Simulation summary

HfZrTi2Te8 (#10), 2 + 2 superlattice | r2SCAN+D3(BJ) | volumetric mass density 6.677 g/cm³ | avg. NN distance rNN 2.802 Å | a-axis lattice constant 6.725 Å | unit-cell edge length b 3.884 Å | c 26.40 Å | lattice parameter β (conventional cell) 90.06 °
TiNi2Pt2 (#10), 1 + 1 superlattice | r²SCAN | volumetric mass density 13.59 g/cm³ | avg. NN distance rNN 2.630 Å | a-axis lattice constant 4.542 Å | unit-cell edge length b 2.750 Å | c 10.91 Å | lattice parameter β (conventional cell) 94.96 °
Nb2SeS (#25), 4 + 4 superlattice | r²SCAN | volumetric mass density 7.371 g/cm³ | avg. NN distance rNN 2.569 Å | a-axis lattice constant 3.363 Å | unit-cell edge length b 3.393 Å | c 23.45 Å | average distance from S to its 6 nearest neighbors 2.547 Å
Pd2AlGa (P4/mmm), 3 + 3 superlattice | r²SCAN | volumetric mass density 8.935 g/cm³ | avg. NN distance rNN 2.646 Å | a-axis lattice constant 3.044 Å | c 18.63 Å | average distance from Al to its 8 nearest neighbors 2.639 Å | average distance from Ga to its 8 nearest neighbors 2.669 Å
Nb3Si (#59) | r²SCAN | volumetric mass density 7.614 g/cm³ | avg. NN distance rNN 2.663 Å | a-axis lattice constant 4.597 Å | unit-cell edge length b 5.398 Å | c 5.393 Å | average distance from Nb to its 12 nearest neighbors 2.897 Å; vs measured: Nb3Si (Ti3P type, P42/n): density = 7.52 g/cm³ (from lattice parameters)
Hf2ZnN (Cmcm) | r²SCAN | volumetric mass density 12.11 g/cm³ | avg. NN distance rNN 2.295 Å | a-axis lattice constant 3.225 Å | unit-cell edge length b 16.96 Å | c 4.375 Å | average distance from Hf to its 2 nearest neighbors 2.217 Å
LiCoIrSi (F-43m), 1 + 1 superlattice | r²SCAN | volumetric mass density 10.75 g/cm³ | avg. NN distance rNN 2.430 Å | a-axis lattice constant 5.612 Å | average distance from Co to its 8 nearest neighbors 2.430 Å | average distance from Ir to its 8 nearest neighbors 2.430 Å
LaAg2AlPb (#107), 3 + 3 superlattice | r²SCAN | volumetric mass density 8.197 g/cm³ | avg. NN distance rNN 2.847 Å | a-axis lattice constant 4.559 Å | c 34.43 Å | average distance from Al to its 5 nearest neighbors 2.617 Å | average distance from Pb to its 5 nearest neighbors 2.854 Å
delafossite silver aluminate (#166) | r²SCAN | volumetric mass density 6.299 g/cm³ | avg. NN distance rNN 1.965 Å | a-axis lattice constant 2.879 Å | c 18.38 Å | average distance from Ag to its 2 nearest neighbors 2.110 Å; vs measured: a = 2.89, c = 18.27 Å (3-layer polytype, powder)
Ta2Nb2C3 (#166), 2 + 2 superlattice | r²SCAN | volumetric mass density 11.17 g/cm³ | avg. NN distance rNN 2.201 Å | a-axis lattice constant 3.144 Å | c 30.43 Å | average distance from Ta to its 3 nearest neighbors 2.217 Å | average distance from Nb to its 3 nearest neighbors 2.181 Å
Mn2Ir5Rh5 (#47), 1 + 1 superlattice | PBEsol | volumetric mass density 16.28 g/cm³ | avg. NN distance rNN 2.650 Å | a-axis lattice constant 3.779 Å | unit-cell edge length b 3.787 Å | c 11.30 Å | average distance from Rh to its 12 nearest neighbors 2.673 Å
Ta2Rh2Cu2Ni3Pt3 (#160), 2 + 2 superlattice | r²SCAN | volumetric mass density 14.54 g/cm³ | avg. NN distance rNN 2.477 Å | a-axis lattice constant 5.032 Å | c 45.51 Å | average distance from Ni to its 6 nearest neighbors 2.446 Å | average distance from Pt to its 6 nearest neighbors 2.502 Å
Hf4MnFeIr2 (#123), 1 + 1 superlattice | PBEsol | volumetric mass density 15.62 g/cm³ | avg. NN distance rNN 2.753 Å | a-axis lattice constant 4.497 Å | c 6.357 Å | average distance from Fe to its 8 nearest neighbors 2.752 Å | average distance from Mn to its 8 nearest neighbors 2.755 Å
Cr4CoRh (#216), 1 + 1 superlattice | r²SCAN | volumetric mass density 8.756 g/cm³ | avg. NN distance rNN 2.418 Å | a-axis lattice constant 6.546 Å | average distance from Rh to its 16 nearest neighbors 2.748 Å | average distance from Co to its 16 nearest neighbors 2.741 Å
LaAmI6 (#147), 2 + 2 superlattice | PBEsol | volumetric mass density 6.394 g/cm³ | avg. NN distance rNN 3.206 Å | a-axis lattice constant 8.720 Å | c 9.018 Å | average distance from Am to its 9 nearest neighbors 3.287 Å | average distance from La to its 9 nearest neighbors 3.324 Å
Ti2C (I41/amd) | r²SCAN | volumetric mass density 4.456 g/cm³ | avg. NN distance rNN 2.105 Å | a-axis lattice constant 4.240 Å | c 8.934 Å | average distance from C to its 6 nearest neighbors 2.118 Å
MnPd2Si (#63) | PBEsol | volumetric mass density 8.686 g/cm³ | avg. NN distance rNN 2.480 Å | a-axis lattice constant 3.233 Å | unit-cell edge length b 9.881 Å | c 7.081 Å | average distance from Si to its 11 nearest neighbors 2.652 Å
BaPt2CuAgAu (#28), 2 + 2 superlattice | r²SCAN | volumetric mass density 12.42 g/cm³ | avg. NN distance rNN 2.769 Å | a-axis lattice constant 8.690 Å | unit-cell edge length b 5.690 Å | c 9.691 Å | average distance from Cu to its 8 nearest neighbors 2.710 Å
ZrNb2MoS8 (#8) | r2SCAN+D3(BJ) | volumetric mass density 4.412 g/cm³ | avg. NN distance rNN 2.456 Å | a-axis lattice constant 25.01 Å | unit-cell edge length b 3.350 Å | c 5.811 Å | lattice parameter β (conventional cell) 103.3 °
LaZnAlGaGe (#99), 1 + 1 superlattice | r²SCAN | volumetric mass density 6.207 g/cm³ | avg. NN distance rNN 2.657 Å | a-axis lattice constant 4.343 Å | c 10.60 Å | average distance from Al to its 8 nearest neighbors 2.834 Å | average distance from Ga to its 8 nearest neighbors 2.827 Å
Cu3In (#221) | r²SCAN | volumetric mass density 9.150 g/cm³ | avg. NN distance rNN 2.696 Å | a-axis lattice constant 3.813 Å | average distance from Cu to its 12 nearest neighbors 2.696 Å
Ba2MoWO8 (#13), 2 + 2 superlattice | HSE06 | volumetric mass density 5.585 g/cm³ | avg. NN distance rNN 1.936 Å | a-axis lattice constant 5.641 Å | unit-cell edge length b 12.76 Å | c 5.640 Å | lattice parameter β (conventional cell) 90.01 °
W2Rh4CuNi (P4/nmm), 2 + 2 superlattice | r²SCAN | volumetric mass density 13.79 g/cm³ | avg. NN distance rNN 2.654 Å | a-axis lattice constant 3.854 Å | c 14.61 Å | average distance from Cu to its 12 nearest neighbors 2.679 Å | average distance from Ni to its 12 nearest neighbors 2.678 Å
Mg2LiY (P4/mmm), 3 + 3 superlattice | r²SCAN | volumetric mass density 2.466 g/cm³ | avg. NN distance rNN 3.123 Å | a-axis lattice constant 3.584 Å | c 22.72 Å | average distance from Y to its 8 nearest neighbors 3.312 Å | average distance from Li to its 8 nearest neighbors 3.027 Å